Simulation summary

We ran rVV10 on GeC in Pm and found that its density of states N(E) averaged over approximately E_F ± 0.2 eV is 0.231 states/eV per atom.
We ran PBE+U on Gd5Ru3Zn2 in I213 and found that its formation energy per atom is -0.3 eV atom⁻¹.
We ran MACE-MPA-0 (machine-learned potential) on Mo₂RuCo in #123 and found that its G_VRH is 97.66 GPa, its E_Hill is 259.6 GPa, its elastic tensor component C11 is 381.5 GPa, its elastic tensor component C12 is 147.7 GPa, its elastic tensor component C13 is 204.9 GPa and its elastic tensor component C33 is 412.5 GPa.
We ran EAM (force field) on PtCo₂Al₆ in #123 (under an applied pressure of 4 GPa) and found that its V/N is 16 Å^3/atom.
When a 2D sheet of MoO₃ (both in-plane lattice constants changed by +0.75%) is calculated with rSCAN, the calculated smallest direct gap is 2.997 eV.
When wurtzite GaP in #186 is calculated with LDA (VWN), the calculated band gap is 1.2 eV. As measured, GaP (P63mc) has a band gap of 2.19 eV (nanostructure, film, 10 K, photoluminescence excitation).
When L11 NiCu in R-3m (at 3 GPa) is calculated with r2SCAN+rVV10 (remark: doubtful), the density of states N(E) averaged over approximately E_F ± 0.2 eV is 0.735 states/eV per atom and the electron spin polarization in an energy window around E_F is -41.62 %.
We ran PBEsol on Ga2O3 in R-3 (-1.2% uniaxial strain along [0001]) and found that its calculated band gap is 2.7 eV. Measurements on unstrained Ga2O3 (β, monoclinic) find a band gap of 4.8 eV (approximate).
We ran PBE on HfNbN2 in P4/mmm (remark: doubtful) and found that its Fermi-surface average of v_F is 8.129 10⁵ m/s.
When InSn in #194 (biaxially strained by +1% in the (112̄0) plane) is calculated with r2SCAN, the lowest zone-center optical phonon frequency (negative if imaginary) is 74.14 cm^-1.
We ran PBEsol on K₂MnS₂ in #72 and found that its average electron effective mass is 4.09 mₑ.
We ran PBE on AgAl₅Se₈ in #216 (biaxially strained by -3% in the (001) plane) and found that its calculated band gap is 0.9 eV.
When SrAl₂ZrO₆ in #123 is calculated with PBE, the harmonic mean of the directional hole effective masses is 0.785 mₑ.
When Fe₃NiB₂ in #42 ([100]–[010] shear strain: +3.6%) is calculated with PBEsol, the density of states N(E) averaged over approximately E_F ± 0.2 eV is 0.749 states/eV per atom, the electron spin polarization in an energy window around E_F is -17.71 %, the largest local magnetic moment (spin contribution) is 1.966 Bohr magnetons, the strain energy E_s is 4.881 meV atom⁻¹ and the stress in shear is 5.013 GPa.
We ran revPBE on ordered TaW₀.₅Mo₀.₅Si₄ in #35 (biaxially strained by -1% in the (100) plane) and found that its density of states N(E) averaged over approximately E_F ± 0.4 eV is 0.233 states/eV per atom.
When GeSiO4 in P-421m is calculated with PBEsol, the average electron effective mass is 0.35 mₑ.